SnPb5S3Te3 (P3m1) (+2.4% uniaxial strain parallel to [0001]) was studied in B3LYP, where its calculated direct band gap equals 1.413 eV.
Within DFT-LDA, Ta2MgS4 (Imm2) (P = 16 GPa) (remark: doubtful: the gap is so narrow that the bands may be crossed or inverted) is found to have a calculated direct band gap of 0.376 eV.
Within GAM, In2AlN2As (P3m1) is found to have a formation energy of 0.3 eV/atom.
Within r2SCANh, Mg2NF (I41/amd) is found to have a calculated electronic band gap of 3.6 eV.
W2MoS2Se4 (P3m1) was studied in DFT-LDA, where its calculated electronic band gap equals 0.7 eV.
Within HSE06@PBE, GaAlAg2Se4 (I-4) (+1.6% (001) biaxial strain) is found to have a calculated electronic band gap of 1.8 eV.
Cu2SrO2 (I41/amd) (+1.5% (100) biaxial strain) was studied in GGA-PBEsol, where its reciprocal of the direction-averaged inverse hole effective mass equals 0.670 mₑ and its elastic strain energy equals 2.928 meV per atom.
Within rSCAN, Nb2N (I41/amd) is found to have a DOS within ~0.2 eV of E_F of 0.456 states/eV per atom.
AgIrS4 (P2/m) was studied in PET-MAD-S 1.6 (machine-learned potential), where its minimum optical phonon frequency ω_min at the Γ point (imaginary modes negative) equals 78.65 cm^-1.
Within r2SCAN meta-GGA, Cs3GeSb3 (Cm) is found to have a formation energy of -0.5 eV/atom.
Fe4TiMg (F-43m) was studied in SevenNet-0 (machine-learned potential), where its volume per atom equals 13 Å^3/atom.
Within DFT-LDA, MnCoZrSi2 (I-4m2) is found to have a net magnetic moment μ of 0.0 μB per atom.
GaSbSe3 (Cc) was studied in GGA-PBEsol, where its average electron effective mass equals 0.39 mₑ.
Hf5Ga3 (P4/mmm) was studied in N12, where its volume per atom equals 19 Å^3/atom. When Hf5Ga3 (P63/mcm) is measured, the volume is 19.48 Å³/atom (diffraction).
NbTaAl2O8 (Cm) ((100) plane strained biaxially by -3%, remaining dimensions unchanged) was studied in SevenNet-0+D3(BJ) (machine-learned potential), where its elastic strain energy equals 30.95 meV per atom and its mean in-plane normal stress in the tension-positive convention equals -14.73 GPa.
Within LC-ωPBE, NaHF2 (R-3m) is found to have a volume per atom of 12 Å^3/atom. In the lab, it shows a volume of 11.98 Å³/atom (diffraction).
Within GGA-PBEsol, Ag2InAsSe4 (I-4) is found to have a reciprocal of the direction-averaged inverse hole effective mass of 0.801 mₑ.
Within GGA-PBEsol, Pb3MoO6 (C2/m) is found to have a reciprocal of the direction-averaged inverse hole effective mass of 0.546 mₑ.
SnPbSTe (P4/mmm) was studied in PET-MAD-S 1.6 (machine-learned potential), where its bulk modulus B equals 46 GPa.
Within EAM (force field), Ni2Pt3Fe (P1) (ordered variant in P1) is found to have a transverse wave speed c_T in a polycrystalline solid of 1.739 km s⁻¹ and an elastic Debye temperature θ_D of 250.9 K.
CrV7 (I4/mmm) was studied in PBEsol+DMFT, where its largest persistent d-electron local moment in the paramagnet equals 0.337 Bohr magnetons, its largest instantaneous d-shell moment m_inst equals 2.011 Bohr magnetons and its m*/m_band equals 1.329.
Within r2SCAN meta-GGA, In4N2AsSb (P-4m2) is found to have a volume per atom of 23 Å^3/atom.
TlLaS2 (R-3m) was studied in mTASK, where its calculated electronic band gap equals 3.5 eV.
Within GGA-PBEsol, NbAlMo6 (P4/mmm) (+3% biaxial strain in the (001) plane) is found to have a volume per atom of 16 Å^3/atom.
Hf5C3P2 (R-3m) was studied in PET-OMAD-S (machine-learned potential), where its C44 equals 171.6 GPa, its isotropic Poisson ratio (VRH) equals 0.215, its polycrystalline longitudinal sound velocity equals 5.696 km s⁻¹, its transverse wave speed c_T in a polycrystalline solid equals 3.432 km s⁻¹ and its elastic Debye temperature θ_D equals 465.9 K.
Within PET-OMAD-S+D3(BJ) (machine-learned potential), Li2GeTe3 (Imm2) is found to have a volume per atom of 28 Å^3/atom.
Within DFT-LDA, Pd3SnTe6 (R3m) (remark: doubtful: it includes the strain energy of another functional's geometry) is found to have a formation energy of -0.3 eV/atom.
TiLaSbO6 (P312) was studied in HSE06 hybrid DFT, where its calculated electronic band gap equals 4.7 eV.
Bi4Ge3O12 (I4/mmm) was studied in TASK, where its median optical transition energy E_med equals 8.122 eV.
Mg5SrSe6 (C2/m) was studied in PET-OMat-S (machine-learned potential) (remark: without LO-TO splitting), where its highest phonon wavenumber at q = 0 (without LO–TO splitting) equals 300 cm^-1.
Cu2Ga2S3Te (C2) was studied in HSE06 hybrid DFT, where its average electron effective mass equals 0.17 mₑ.
ZrTiFe2Ir2Ga2 (P-4m2) was studied in MACE-MPA-0 (machine-learned potential), where its minimum optical phonon frequency ω_min at the Γ point (imaginary modes negative) equals 89.30 cm^-1.